According to GGA-PBE, a nanosheet of ordered Sb₂Se₁.₅S₁.₅ (remark: doubtful: it includes the strain energy of another functional's geometry) has a formation enthalpy of -0.18 eV atom⁻¹.
At the PBE+D3(BJ) level, a sheet of InGaSe2 [P-3m1] (2 layers) shows a cleaving energy of 0.29 J/m2.
According to r²SCAN+D3(BJ), a sheet of Sb2OS2 [C2/m] (2 layers) has a mean distance to the closest neighbouring atom of 2.280 Å, a thickness t measured between outermost atomic centres of 8.578 Å and an average interlayer distance d of 5.382 Å.
According to PET-OMat-S+D3(BJ) (machine-learned potential), the Ga_Pb defect in TiPb₂S₆ [P3̄m1] (1 of 8 replaced) has a ΔE_sub of -0.74 eV.
At the HSEsol level, a nanosheet of SnPtSe₄ [C2/m] (layer count 1) shows a conduction band minimum below the vacuum level of 4.63 eV.
According to r²SCAN, a neutral O vacancy in BaHgO2 [R-3m] (28-atom cell) has a theoretical width of the largest electronic gap close to EF of 2.230 eV and a theoretical gap between the highest occupied and lowest unoccupied levels of 2.230 eV.
At the GGA-PBEsol level, the (100) surface plane of epsilon-hafnium(II) hydride (6.9-Å-thick slab) shows a N(E) within ~0.2 eV of EF of 0.336 states/eV per atom.
According to r²SCAN+D3(BJ), a neutral He interstitial in MoTe2 [P21/m] (24-atom cell, from the pure elements) has a formation enthalpy of 0.68 eV.
At the HSE level, a nanosheet of SnPtS₄ shows a conduction band minimum below the vacuum level of 4.61 eV.
At the r²SCAN level, the (112̄0) surface plane of ordered Cd₀.₅Zn₀.₅S [P3m1] (5.9-Å-thick slab) shows a surface energy σ of 0.43 J/m2.
At the GGA-PBEsol level, the (010) surface plane of ordered PtGe₀.₅Si₀.₅ [P2₁/m] (7.3-Å-thick slab) shows a work function φ of 4.83 eV.
At the r²SCAN level, a nanosheet of SnSSe [P3m1] (layer count 1) shows a theoretical minimum direct energy gap of 1.682 eV.
At the PBE+D3(BJ) level, a nanosheet of CuC₂N₂S₂ [P1̄] (layer count 1) (remark: not the ground state) shows a formation enthalpy of 0.29 eV atom⁻¹.
At the r²SCAN level, the B_C defect (site 1 of 2) in Zr₅Al₂C₃ [C2/m] (1 of 9 replaced) shows a ΔE_sub of 1.38 eV.
According to GGA-PBEsol, WTi₃C₄ [C2/m] has a unit-cell edge length a of 5.263 Å, a unit-cell parameter b of 3.040 Å, a unit-cell parameter c of 10.12 Å, a mass density of 7.822 g/cm³, a mean distance to the closest neighbouring atom of 2.147 Å and a W–neighbour distance averaged over the 6 closest atoms of 2.156 Å.
At the LDA level, the (101̄0) surface plane of Ti₂HfCN₂ [P3̄m1] (10.6-Å-thick slab) shows a theoretical VBM–CBM gap of 0.00 eV.
At the r²SCAN level, Ge substituting for Bi in LiBi [P4/mmm] (1 in 16) shows a N(E) within ~0.4 eV of EF of 0.337 states/eV per atom.
According to rVV10, the B_C defect in carbon [Fmmm] (1 of 48 replaced) has a unit-cell edge length a of 2.479 Å, a unit-cell parameter b of 4.291 Å, a ⟨dNN⟩ (dopant site, 3-fold coordination) of 1.489 Å and a ΔV/V (per-atom volumes) of 1.071 %.
According to PET-OMat-S (machine-learned potential), the (111) surface plane of fcc cobalt metal (16.2-Å-thick slab) has a surface energy σ of 2.06 J/m2. In experiments on Co (Fm-3m), the mean surface energy is 1.95 J/m² (solid at melting point).
At the GGA-PBE level, a (010) thin film of calcium diantimonide (~9 Å thick, outermost Ca replaced by Eu) shows a mean distance to the closest neighbouring atom of 3.022 Å, a thickness t measured between outermost atomic centres of 6.623 Å and a nearest-neighbour distance from a substitution site to the rest of the slab of 3.263 Å.
At the GGA-PBEsol level, indium mononitride shows a highest Γ-point phonon frequency of the simulation cell of 561.3 1/cm.
At the r²SCAN level, the Zr_Hf defect in Hf₃InN₄ [Pm3̄m] (1 of 24 replaced) (remark: doubtful) shows a N(E) within ~0.4 eV of EF of 0.329 states/eV per atom.
According to HSE06@PBE, boron nitride [F4̄3m] has a theoretical VBM–CBM gap of 5.85 eV. Experiment gives it a band gap of 6.0 eV (cubic).
According to GGA-PBEsol, NaLi5CdBr8 [Immm] has a volume per atom of 22.6 Å^3/atom.
According to GGA-PBE, the neutral v_Ti defect (site 3 of 4) in ordered Zr₀.₂₅Ti₁.₇₅N [Amm2] (24 atoms per supercell) has a N(E) within ~0.4 eV of EF of 0.649 states/eV per atom.
At the GGA-PBEsol level, the (11-20) surface of GdZnSi [P-6m2] (4.1 Å film) shows a surface energy σ of 1.51 J/m2.
At the GGA-PBEsol level, the (0001) surface plane of GaAlO₃ [R3̄] (13.3-Å-thick slab) shows a theoretical VBM–CBM gap of 3.75 eV. In the lab, GaAlO3 (alloy, R-3c) shows a band gap of 6.45 eV (film, XPS energy-loss onset).
According to GGA-PBEsol, CuInSe2 [R3m] has a unit-cell edge length a of 4.075 Å, a unit-cell parameter c of 20.00 Å, a mass density of 5.825 g/cm³, a mean distance to the closest neighbouring atom of 2.448 Å and a separation of the closest pair of atoms of 2.386 Å. When CuInSe2 (chalcopyrite, I-42d) is measured, the density is 5.77 g/cm³.
At the GGA-PBE level, a (0001) thin film of ScCd₃ (~7 Å thick, outermost Cd replaced by Mg) shows a work function φ of 3.87 eV.
According to GGA-PBE, zinc tin nitride [R3m] has a unit-cell edge length a of 3.425 Å and a unit-cell parameter c of 16.62 Å.
At the PET-OMAD-S (machine-learned potential) level, SnGe₅C₆ [Cm] shows a transverse sound velocity vt of the polycrystalline aggregate of 4.511 km s⁻¹ and a Debye temperature from elastic constants of 638.4 K.
At the LDA level, Pd₂Ni₅ [C2/m] shows a separation of the closest pair of atoms of 2.354 Å.